Simulation summary

Q: What does MACE-MPA-0 (machine-learned potential) give for Ba$_{2}$Pb$_{2}$P$_{2}$O (No. 139) (remark: without LO-TO splitting)?
A: The ω$_{max}$(Γ) is 194 1/cm.

Q: What does PBEsol give for RuPtAl$_{2}$ (No. 123) (remark: without LO-TO splitting)?
A: The ω$_{max}$(Γ) is 338 1/cm.

Q: What does LDA+U give for SrV$_{2}$PdSe$_{8}$ (No. 147) (remark: without LO-TO splitting)?
A: The ω$_{max}$(Γ) is 390 1/cm.

Task: estimate the PET-OMat-S (machine-learned potential) result for CrSi$_{2}$ (No. 70) (+2% isotropic strain within the (001) plane) (remark: without LO-TO splitting).
Answer: ω$_{max}$(Γ) 493 1/cm
Experiment gives CrSi2 (P6222) a highest zone-centre phonon of 456 cm⁻¹ (the highest Raman-active mode, at 295 K, by Raman spectroscopy, on a single crystal).

Q: What does r2SCAN give for In$_{6}$WO$_{12}$ (No. 148) (uniaxially strained by -2.4% along [0001]) (remark: without LO-TO splitting)?
A: The ω$_{max}$(Γ) is 838 1/cm.

Task: estimate the r2SCAN result for Au3In (Pmmn) (+1.5% biaxial strain in the (001) plane) (remark: without LO-TO splitting).
Answer: ω$_{max}$(Γ) 145 1/cm

Q: What does r2SCAN give for Ti$_{2}$Pb (No. 63) (remark: without LO-TO splitting)?
A: The ω$_{max}$(Γ) is 255 1/cm.

Task: estimate the PBEsol result for Mn$_{2}$CoAl (No. 216) ([110]–[001] shear strain: +4.5%) (remark: doubtful; without LO-TO splitting).
Answer: ω$_{max}$(Γ) 403 1/cm

Q: What does PET-OMat-S (machine-learned potential) give for ZrAlC2 (P4/mmm) (remark: without LO-TO splitting)?
A: The ω$_{max}$(Γ) is 659 1/cm.

Task: estimate the MACE-MPA-0 (machine-learned potential) result for L10 NiFe (uniaxially strained by -1.5% along [100]) (remark: without LO-TO splitting).
Answer: ω$_{max}$(Γ) 255 1/cm

Q: What does PBEsol give for KBr (P42/mnm) (remark: without LO-TO splitting)?
A: The ω$_{max}$(Γ) is 132 1/cm.
In experiments on KBr (Fm-3m), the highest zone-centre phonon is 115 cm⁻¹ (film, far-infrared transmission).

Q: What does LDA give for Sc$_{2}$SbSe (No. 123) (remark: without LO-TO splitting)?
A: The ω$_{max}$(Γ) is 276 1/cm.

Q: What does HSEsol give for CoCu4Sn (F-43m) (remark: not the ground state; without LO-TO splitting)?
A: The ω$_{max}$(Γ) is 341 1/cm.

Q: What does PET-OMAD-S (machine-learned potential) give for ScInS$_{2}$ (No. 160) (remark: without LO-TO splitting)?
A: The ω$_{max}$(Γ) is 314 1/cm.

Task: estimate the r2SCAN result for B$_{7}$P$_{2}$As$_{3}$Sb$_{2}$ (No. 160) (+2.4% isotropic strain within the (11$\bar{2}$0) plane) (remark: without LO-TO splitting).
Answer: ω$_{max}$(Γ) 730 1/cm

Q: What does HSE06 give for BaFe$_{2}$C$_{2}$ (No. 139) (-1.5% isotropic strain within the (001) plane) (remark: without LO-TO splitting)?
A: The ω$_{max}$(Γ) is 627 1/cm.

Q: What does PBEsol give for rock salt SrO (+1.6% isotropic strain within the (001) plane) (remark: without LO-TO splitting)?
A: The ω$_{max}$(Γ) is 231 1/cm.
In experiments on unstrained SrO (Fm-3m), the highest zone-centre phonon is 227 cm⁻¹ (infrared dielectric response).

Task: estimate the r2SCAN result for Bi$_{2}$O$_{2}$Se (No. 139) (remark: without LO-TO splitting).
Answer: ω$_{max}$(Γ) 435 1/cm

Q: What does PET-OMat-S (machine-learned potential) give for MoWO$_{5}$ (No. 107) (remark: without LO-TO splitting)?
A: The ω$_{max}$(Γ) is 936 1/cm.

Task: estimate the PBEsol result for ZnCd$_{3}$SSe$_{2}$Te (No. 8) (uniaxially strained by +1% along [010]) (remark: without LO-TO splitting).
Answer: ω$_{max}$(Γ) 266 1/cm

Task: estimate the r2SCAN result for hexagonal WSi$_{2}$ ([1$\bar{1}$00] axis strained by +1%, remaining dimensions unchanged) (remark: without LO-TO splitting).
Answer: ω$_{max}$(Γ) 419 1/cm
In experiments on WSi2 (I4/mmm), the highest zone-centre phonon is 450 cm⁻¹ (film, Raman scattering).

Task: estimate the PET-OMat-S (machine-learned potential) result for Pb2ZnSSe2 (P-3m1) (on the lattice of Pb2SnSSe2) (remark: without LO-TO splitting).
Answer: ω$_{max}$(Γ) 181 1/cm

Task: estimate the r2SCAN result for CaMgAu2 (P4/mmm) (+3.6% shear strain between [100] and [001]) (remark: without LO-TO splitting).
Answer: ω$_{max}$(Γ) 244 1/cm

Task: estimate the r2SCAN result for In$_{2}$TiF$_{6}$ (No. 12) ([001]–[010] shear strain: +4.5%) (remark: doubtful: it relaxed to a cell whose proportions differ from the given one's by over 8%; without LO-TO splitting).
Answer: ω$_{max}$(Γ) 595 1/cm